Calculated properties

- PtCo3Al4 in Im-3m: PBEsol density of states within about 0.2 eV of the Fermi level 0.464 states/eV per atom, spin polarisation near the Fermi level 45.19 %, shear modulus (Hill average) 79.87 GPa, Young's modulus (Hill average) 210.2 GPa, elastic constant C11 237.2 GPa, elastic constant C12 166.7 GPa
- AgCu4CoSn2 in Pmm2, +2% biaxial strain in the (010) plane: optPBE-vdW (remark: doubtful) magnetic moment 0.11 μB per atom
- Pt7Al in Fm-3m: r2SCAN formation energy -0.35 eV per atom
- cristobalite-type GeO2 in P4_12_12, uniaxial strain ε = -2% along [100]: HSE06 lattice constant c 7.241 Å, density 3.768 g/cm³, mean distance to the nearest neighbour 1.736 Å, shortest distance from Ge to its first shell of neighbours 1.735 Å, longest distance from Ge to its first shell of neighbours 1.738 Å, mean transverse strain 0.207 %; vs measured: unstrained GeO2 (rutile, P42/mnm): density = 6.2777 g/cm³ (298 K, X-ray density); unstrained GeO2 (α-cristobalite type, P41212): a = 4.99, c = 7.06 Å
- Cd4CuO5 in R3m, at 8 GPa: SOGGA magnetic moment 0.08 μB per atom
- CdO in Fm-3m, uniaxial strain ε = +1.5% along [001]: HSE03 calculated band gap 0.58 eV; vs measured: unstrained CdO (Fm-3m): optical gap = 2.1 eV (mostly optical values, may exceed electronic gap)
- C6H2F4O2 in P2_1/c, at 1 GPa: mBEEF (remark: doubtful) hole mass (harmonic mean over directions) 6.287 m_e
- VIr in Pm-3m: PBEsol+DMFT largest lasting moment of a d shell in the paramagnet 0.895 μB, largest instantaneous moment of a d shell 2.032 μB, mass enhancement of the quasiparticles 1.558
- MgZn2 in C2/c, +1.5% (001) biaxial strain, out-of-plane dimension fixed: LDA density of states within about 0.2 eV of the Fermi level 0.273 states/eV per atom
- Cs2UCl6 in P-3m1: r2SCAN formation energy -2.29 eV per atom; vs measured: formation enthalpy = -1994 kJ/mol (298 K, solution calorimetry in hydrochloric acid)
- C14H24N2NiO15P4 in C2/c: SCAN+rVV10 largest spin moment on one atom 1.681 μB
- Ca2LuSbO6 in C2/m: PBE0 calculated smallest direct gap 6.317 eV, median energy of the optical transitions 11.60 eV
- Ag5Cu4 in I4/mmm: EAM (force field) bulk modulus 114 GPa
- Lu3CuSiSe7 in P6_3, in the La3CuSiSe7 lattice: HSE06 calculated band gap 2.77 eV
- alpha-YSF in P4/nmm: B3PW91 calculated band gap 2.67 eV
- anatase HfO2 in I41/amd: PBEsol density 8.474 g/cm³, mean distance to the nearest neighbour 2.048 Å, lattice constant a 3.973 Å, lattice constant c 10.46 Å, mean distance from the Hf site to its 6 nearest neighbours 2.071 Å; vs measured: HfO2 (phase not stated): density = 10.2 g/cm³